Computed values

DFT (r2SCAN) predicts that Cd3 Hg1 S4 [Pm$\bar{3}$m, #221] has a density of 6.753 g/cm³, a mean distance to the nearest neighbour of 2.736 Å, a lattice constant a of 5.471 Å and a mean distance from the S site to its 6 nearest neighbours of 2.736 Å.
MS0 predicts that Cd1 Cu3 Ga1 Mg1 [P6$_{3}$mc, #186] has a density of states within about 0.4 eV of the Fermi level of 0.186 states/eV per atom.
MS2 gives Pb1 Sb3 [R$\bar{3}$m, #166] a volume of 30.1 Å³ per atom.
SevenNet-0+D3(BJ) (machine-learned potential) gives C$_{13}$H$_{17}$F$_{2}$N$_{5}$O$_{2}$Pt [P$\bar{1}$, #2] (remark: doubtful: it relaxed to a cell whose proportions differ from the given one's by over 8%) a lowest optical phonon at the zone centre (negative if imaginary) of 26.51 cm⁻¹.
rev-vdW-DF2 predicts that Hf1 Nb1 S6 Sn1 [P$\bar{3}$1c, #163] has a density of states within about 0.4 eV of the Fermi level of 0.251 states/eV per atom.
r2SCAN-L predicts that F4 H2 Mg1 [C2/m, #12] (remark: doubtful: it includes the strain energy of another functional's geometry) has a formation energy of -2.38 eV per atom.
N12-SX gives As4 Hf3 O2 Zr1 [Amm2, #38] a calculated band gap of 0.00 eV.
DFT-PBEsol predicts that reidite (ZrSiO4) [I41/a] has a formation energy of -3.21 eV per atom. Experimentally, ZrSiO4 (I41/amd) has a formation enthalpy of -2035 kJ/mol (powder, 298 K, oxide melt solution calorimetry).
DFT (r2SCAN) predicts that Hg1 Pb1 Te2 [C2/m, #12] has a lattice constant a of 7.658 Å, a lattice constant b of 13.58 Å, a lattice constant c of 7.673 Å, a density of 8.700 g/cm³, a mean distance to the nearest neighbour of 3.045 Å and a β of the conventional cell of 107.9 °.
LAK gives Au3AsS4 [I-42m] a calculated band gap of 0.00 eV.
DFT (r2SCAN) gives ScAuIn5 [P4/mmm] (-2% uniaxial strain along [001]) a density of states within about 0.2 eV of the Fermi level of 0.412 states/eV per atom, an energy relative to the unstrained cell of 1.873 meV/atom and a uniaxial stress, positive in tension of -1.425 GPa.
DFT-PBEsol predicts that CsKZnPb [Ama2] (on the lattice of CsKCdPb) has a mean distance to the nearest neighbour of 3.244 Å and a mean distance from the Zn site to its 2 nearest neighbours of 2.681 Å.
DFT-PBEsol predicts that As1 Ga5 P2 Sb2 [I$\bar{4}$m2, #119] (remark: without LO-TO splitting) has a highest zone-center phonon frequency of 340 cm⁻¹.
DFT-PBEsol predicts that In3 Ru1 [P4$_{2}$/mnm, #136] ((110) in-plane biaxial strain of -1.5%) has a volume of 21.5 Å³ per atom.
rVV10 gives C2 N2 O6 S2 [C2/c, #15] (external pressure of 1.5 GPa) a mean electron effective mass of 2.69 electron masses.
r2SCAN+rVV10 predicts that orthorhombic PbO (+3.6% (100) biaxial strain, out-of-plane dimension fixed) has a hole mass (harmonic mean over directions) of 7.025 m_e, an energy relative to the unstrained cell of 14.11 meV/atom and a mean in-plane stress, positive in tension of 3.240 GPa.